At the AM05 level, HfSi2O6 (space group C222) shows a calculated band gap of 5.20 eV. At the r2SCAN level, NaCl-type erbium antimonide shows a calculated band gap of 0.00 eV. At the GW (G0W0@PBE) level, InAlSb2 (space group P3m1) (+2% uniaxial strain along [11-20], other dimensions held) shows a calculated band gap of 0.77 eV. According to HSE06+D4, Ag2ThN2 (space group P-3) (at 6 GPa) has a calculated band gap of 1.41 eV. According to PBEsol, LiPbSn (space group P6_3/mmc) has a calculated band gap of 0.00 eV. According to PBE+D3(BJ), nevskite (bismuth monoselenide) (under biaxial strain of -0.5% in the (0001) plane) has a calculated band gap of 0.00 eV. At the PBEsol level, NaZnP (space group P4/nmm) (uniaxial strain ∥ [001]: +3%) shows a calculated band gap of 0.91 eV. At the GW (G0W0@PBE) level, Be3ZnO4 (space group Amm2) (+0.75% uniaxial strain along [010]) shows a calculated band gap of 5.89 eV. At the r²SCAN+D3(BJ) level, CdZnCl4 (space group C2/m) shows a calculated band gap of 4.40 eV. According to HSE06@PBE, CuPt-ordered InAlP2 (space group R3m) has a calculated band gap of 2.09 eV. In experiments on Al0.5In0.5P (alloy, F-43m), the smallest direct gap is 2.61 eV (film, 6e+17 carriers per cm³, p-type cladding layer in laser structure, photoreflectance). According to HSE06, LaSc2S4Cl (space group P4/mmm) has a calculated band gap of 1.52 eV. According to revTPSS, Sn3Si3N8 (space group Pm) (+1.2% biaxial strain in the (010) plane) has a calculated band gap of 1.36 eV. At the AM05 level, MgCu2-type LuAl2 shows a calculated band gap of 0.00 eV. Measurements on it find a band gap of 0 eV (C15 (Cu2Mg type), a metal, no gap). According to HSE06, MnSbSe2I (space group C2/m) (ferromagnetic) has a calculated band gap of 1.56 eV. According to PBE, InGaO3 (space group R32) (under biaxial strain of -1% in the (11-20) plane) has a calculated band gap of 1.45 eV. As measured, unstrained InGaO3 (β-Ga2O3 type, C2/m) has a band gap of 3.3 eV (approximate). According to PBEsol, M'-type yttrium tantalate (under biaxial strain of +3% in the (100) plane) has a calculated band gap of 3.98 eV. Experiment gives unstrained YTaO4 (P2/c) a band gap of 5.1 eV (powder, absorption edge and luminescence excitation). According to GW (G0W0@PBE), zinc blende magnesium telluride has a calculated band gap of 3.58 eV. Measurements on it find a band gap of 3.67 eV (2 K). At the vdW-DF-cx level, In3B5N8 (space group Pmm2) shows a calculated band gap of 0.40 eV. According to HSE06, Ba2LaPO6 (space group Fm-3m) has a calculated band gap of 5.77 eV. At the HSE06@PBE level, MgO (magnesium oxide) shows a calculated band gap of 6.24 eV. Measurements on it find a band gap of 7.77 eV (reflectance). At the B3LYP level, cubic perovskite strontium titanate shows a calculated band gap of 3.54 eV. In experiments on it, the band gap is 3.2 eV (powder, photoelectrochemical photocurrent spectrum). According to WC, NbSbO5 (space group Cc) ((001) biaxial strain, ε_∥ = -2.4%, ε_⊥ = 0) has a calculated band gap of 2.41 eV. At the PBE level, SrZrO3 (strontium zirconate) (space group Pm-3m) (under an applied pressure of 12 GPa) shows a calculated band gap of 3.48 eV. At the WC level, Ir2Pd2GeSi (space group P3m1) shows a calculated band gap of 0.00 eV.